Compound & Symmetry & Functional & Volume [Å³ per atom] & experiment \\
\hline
Pd$_{2}$Si (palladium silicide) & P4/nmm, #129 & PBEsol & 14.3 & Pd2Si (P-62m): volume 13.94 Å³/atom (diffraction) \\
AgIn2AlF6 & Fm-3m & r2SCAN & 15.3 & - \\